MnO4SnZn (P4122)
functional: r²SCAN+U
volume per atom: 12 Å³ per atom

Sc3GaN (Cmcm)
functional: DFT-r2SCAN
volume per atom: 17 Å³ per atom

Co2GaLaN (Cmcm)
functional: DFT-r2SCAN
volume per atom: 15 Å³ per atom

ErNdSe3 (Cmcm)
functional: r²SCAN+rVV10
volume per atom: 26 Å³ per atom

CoGePt (P21/m)
functional: DFT-r2SCAN
volume per atom: 14 Å³ per atom

BaMg2Sr (P4/mmm)
functional: DFT-r2SCAN
volume per atom: 39 Å³ per atom

CaGaZn (P63/mmc)
functional: DFT-r2SCAN
volume per atom: 21 Å³ per atom

Ba4Cu2Nd2O9 (P-4n2)
functional: r²SCAN+U
volume per atom: 16 Å³ per atom
lab value: volume = 16.60 Å³/atom (diffraction)

NiPt5 (C2/m)
functional: DFT-r2SCAN
volume per atom: 15 Å³ per atom

HfGa2 (Cmmm)
functional: DFT-r2SCAN
volume per atom: 17 Å³ per atom
lab value: HfGa2 (I41/amd): volume = 17.36 Å³/atom (diffraction)

AmMnS3 (Pnma)
functional: DFT-r2SCAN
volume per atom: 19 Å³ per atom

CoFe2Se4 (Cm)
functional: DFT-r2SCAN
volume per atom: 18 Å³ per atom

MgNiO4Si (Pnma)
functional: r²SCAN+U
volume per atom: 10 Å³ per atom

FLiNi6O6 (I4/mmm)
functional: r²SCAN+U
volume per atom: 9 Å³ per atom

Li8O6Pu (R-3)
functional: DFT-r2SCAN
volume per atom: 10 Å³ per atom

Al4Ga2LaPd (P4/mmm)
functional: DFT-r2SCAN
volume per atom: 19 Å³ per atom